Simulation summary

K₂RbCl₃ (I4/mmm)
functional: DFT (PBEsol)
a-axis lattice constant: 4.499 Å
unit-cell parameter c: 19.04 Å
crystal density: 2.327 g/cc
mean NN distance: 3.128 Å
minimum nearest-neighbour distance: 3.101 Å

HfGeSi₂O₈ (C222)
functional: DFT (PBE)
electron effective mass m*: 0.56 m_0

stannite-type Cu₂MnSnS₄
functional: HSEsol
largest on-site spin moment: 4.403 Bohr magnetons
expt.: ordered moment 4.28 μB (single crystal, for Mn, 2 K, single-crystal neutron diffraction)

Au₃Mg₂ (P3̄m1), neutral Au_Mg center, in the magnesium-rich limit, using a cell of 30 atoms
functional: r2SCAN meta-GGA
formation enthalpy: 1.66 eV

CrZrN₂ (110) (P4/mmm), 4.4 Å thick
functional: MACE-MPA-0 (machine-learned potential)
surface energy per unit area: 1.10 J/m^2

BaSrTi₂O₆ (Fm3̄m)
functional: PBE0
calculated energy band gap: 4.00 eV
expt.: Ba0.5Sr0.5TiO3 (alloy, Pm-3m): optical gap 3.96 eV (film)

HfMoCN (P3m1)
functional: DFT (PBE)
stiffness matrix element C13: 108.6 GPa
stiffness matrix element C33: 729.1 GPa
stiffness matrix element C44: 135.6 GPa
isotropic Poisson ratio (VRH): 0.250
v_L (polycrystal): 6.722 km/s
speed of sound (shear waves, polycrystal): 3.879 km/s

Fe2CoAl (P4/mmm), (110) surface, 5.7 Å film
functional: DFT (PBEsol)
calculated energy band gap: 0.00 eV

ordered GaSe₀.₅S₀.₅ (C2/m), isolated sheet, N = 2 layers
functional: rev-vdW-DF2
CBM depth below vacuum: 4.27 eV

1T-PtSe2 (P-3m1), neutral Se interstitial, 27-atom cell, Pt-rich
functional: PBE+D3(BJ)
formation enthalpy: 3.74 eV

BiFeO3 (R3c), (11-20) surface, 5.5 Å film
functional: DFT (PBEsol)
remark: not the ground state; doubtful: differences from other cells or methods may come from unequal k-meshes, smearings or other settings
largest on-site spin moment: 2.729 Bohr magnetons

InSb
functional: r2SCAN meta-GGA
atomic volume: 35.3 Å^3/atom
expt.: volume 33.85 Å³/atom (diffraction)

PdZnAl₄ (I422)
functional: r2SCAN meta-GGA
electronic density of states near the Fermi level (within about 0.2 eV): 0.342 states/eV per atom

ordered Cd₀.₅Zn₀.₅S (R3m)
functional: DFT (PBEsol)
a-axis lattice constant: 3.941 Å
unit-cell parameter c: 19.56 Å
crystal density: 4.581 g/cc
mean NN distance: 2.371 Å
minimum nearest-neighbour distance: 2.310 Å

Zr₃Ru₂WSi₃ (Amm2)
functional: DFT (PBE)
atomic volume: 16.3 Å^3/atom

Ni
functional: revPBE
electronic density of states near the Fermi level (within about 0.2 eV): 1.607 states/eV per atom
mean magnitude of the group velocity on the Fermi surface: 2.956 10⁵ m/s
spin polarisation near the Fermi level: -79.59 %
largest on-site spin moment: 0.689 Bohr magnetons
expt.: ordered moment 0.6 μB (fcc, for Ni, 0 K, neutron diffraction)